compound  space group  theory  volume per atom [Å³ per atom]  experimental value
PtPdAl$_{2}$  P4/mmm, No. 123  SevenNet-0 (machine-learned potential)  14.7  -
Sr$_{4}$HfTiZr$_{2}$O$_{12}$  P4/m, No. 83  PBEsol+U  13.3  -
potassium fluoride (KF)  Fm-3m, No. 225  PBE+D3  19.6  volume 19.11 Å³/atom (diffraction)
cubic dititanium carbide  -  PET-OMat-S (machine-learned potential)  13.4  -
PbSb2O6-type CaSb2O6  P-31m  PBE+D3  14.1  volume 13.27 Å³/atom (294 K, diffraction)
tantalum tetratelluride (TaTe$_{4}$)  P4/mcc, No. 124  DFT-PBE  30.5  TaTe4 (P4cc): volume 28.89 Å³/atom (diffraction)
ordered Sn$_{0.75}$Si$_{0.25}$O$_{2}$  C2, No. 5  DFT-PBEsol  12.9  -
VTaC$_{2}$  R-3m, No. 166  PET-OMat-S (machine-learned potential)  10.2  -